compound  symmetry  case  theory  remark  result  experiment
Ba8Si3GeO16  Pm  -  r2SCAN  -  highest zone-centre vibration of the computed cell 924.5 cm⁻¹; energy of mixing from Ba2SiO4 and Ba2GeO4 in the Pnma structure 1.942 meV/atom  -
SrMn2P2  Fmmm, No. 69  -  MACE-MPA-0 (machine-learned potential)  -  highest zone-centre vibration of the computed cell 328.1 cm⁻¹  -
SrGa2Te4  I422, No. 97  -  r2SCAN+D3(BJ)  -  highest zone-centre vibration of the computed cell 236.9 cm⁻¹  -
CuCrO2  Cmcm, No. 63  at 1.5 GPa  r2SCAN  -  highest zone-centre vibration of the computed cell 749.9 cm⁻¹; largest spin moment on one atom 2.546 μB  CuCrO2 (R-3m) at ambient pressure: ordered moment 2.8 μB (single crystal, for Cr, 5 K, neutron diffraction)
K4Ca2Cd2Bi3Sb  Fmm2  -  r2SCAN  -  highest zone-centre vibration of the computed cell 199.8 cm⁻¹; energy of mixing from K2CaCdSb2 and K2CaCdBi2 in the P-4m2 structure 0.803 meV/atom  -
wurtzite HgTe  P63mc  -  PBEsol  -  highest zone-centre vibration of the computed cell 142.9 cm⁻¹  -
Mg3Zn3S2TeSe3  Cm, No. 8  -  r2SCAN  -  highest zone-centre vibration of the computed cell 363.3 cm⁻¹; energy of mixing from Mg3Zn3S2Te4 and Mg3Zn3S2Se4 in the Cm structure 1.058 meV/atom  -
Pd4Au  Fmmm, No. 69  -  EAM (force field)  -  highest zone-centre vibration of the computed cell 201.1 cm⁻¹  -
YLuGe2O7  C2, No. 5  -  r2SCAN  doubtful: the cells may differ in a second way, such as a distortion that only some of them made, so their differences needn't come from the stated change  highest zone-centre vibration of the computed cell 943.4 cm⁻¹  -
Sr2CdSb2  Cmc21, No. 36  -  r2SCAN  -  highest zone-centre vibration of the computed cell 152.9 cm⁻¹  -
Hf2N2S  I4/mmm, No. 139  -  PBEsol  -  highest zone-centre vibration of the computed cell 788.6 cm⁻¹  -
SrMgCdAs2O8  R3, No. 146  -  r2SCAN  -  highest zone-centre vibration of the computed cell 916.9 cm⁻¹  -
Nb  Pm-3n  -  MACE-MPA-0 (machine-learned potential)  -  highest zone-centre vibration of the computed cell 240.4 cm⁻¹  -
Ag2NiSnS4  Fmm2  -  PET-OMat-S (machine-learned potential)  -  highest zone-centre vibration of the computed cell 288.5 cm⁻¹  -
GaPTe3Se  P1, No. 1  -  HSE06  -  highest zone-centre vibration of the computed cell 421.5 cm⁻¹  -
Ag2B2Te3Se  C2, No. 5  -  HSE06  -  highest zone-centre vibration of the computed cell 567.4 cm⁻¹  -
LaYO3  P3m1, No. 156  1 + 1 superlattice  PBEsol  -  highest zone-centre vibration of the computed cell 491.1 cm⁻¹  -
cubic perovskite BaPbO3  -  -  r2SCAN  -  highest zone-centre vibration of the computed cell 666.3 cm⁻¹  -
BaRaZrSnO6  F-43m  -  HSE06  -  highest zone-centre vibration of the computed cell 768.8 cm⁻¹; energy of mixing from Ra2ZrSnO6 and Ba2ZrSnO6 in the Fm-3m structure 1.509 meV/atom  -
VNi5  Cmmm, No. 65  -  PET-OMat-S (machine-learned potential)  -  highest zone-centre vibration of the computed cell 292.9 cm⁻¹  -
BeHg3Te4  I-42m, No. 121  -  r2SCAN  -  highest zone-centre vibration of the computed cell 409.4 cm⁻¹  -
CaAgO2  C2/m, No. 12  -  vdW-DF2  doubtful: this method may have relaxed the cell to another structure than the given one  highest zone-centre vibration of the computed cell 435.9 cm⁻¹  -
TaNbNi  P4/nmm, No. 129  -  PBEsol  doubtful: the k-mesh, or the interpolation on it, may be too coarse  highest zone-centre vibration of the computed cell 248.0 cm⁻¹  -
Ba2IBr3  P-4m2, No. 115  -  HSE06+D3  -  highest zone-centre vibration of the computed cell 110.3 cm⁻¹; energy of mixing from BaI2 and BaBr2 in the Fm-3m structure 18.59 meV/atom  -
CaMgSe2  Cmcm, No. 63  -  SevenNet-0+D3(BJ) (machine-learned potential)  -  highest zone-centre vibration of the computed cell 293.4 cm⁻¹  -
Ag2AuSF2  C2/c, No. 15  -  SevenNet-0 (machine-learned potential)  doubtful: it relaxed to a cell whose proportions differ from the given one's by over 8%  highest zone-centre vibration of the computed cell 257.3 cm⁻¹; energy of mixing from Ag3SF2 and Au3SF2 in the Immm structure -27.27 meV/atom  -
chalcopyrite LiAlTe2  -  -  PBEsol  -  highest zone-centre vibration of the computed cell 336.4 cm⁻¹  -
CoAl2Cu  P4/mmm, No. 123  -  PET-OMat-S (machine-learned potential)  -  highest zone-centre vibration of the computed cell 354.6 cm⁻¹  -
LaLuNb2S8  I-4, No. 82  -  PET-OMAD-S (machine-learned potential)  -  highest zone-centre vibration of the computed cell 402.5 cm⁻¹  -
NiIn  P63/mmc, No. 194  -  SevenNet-l3i5 (machine-learned potential)  -  highest zone-centre vibration of the computed cell 213.6 cm⁻¹  -
YSe2  C2/m, No. 12  -  PET-OMAD-S+D3(BJ) (machine-learned potential)  -  highest zone-centre vibration of the computed cell 285.2 cm⁻¹  -
CaNbNO2  P4mm, No. 99  -  r2SCAN  -  highest zone-centre vibration of the computed cell 939.8 cm⁻¹  -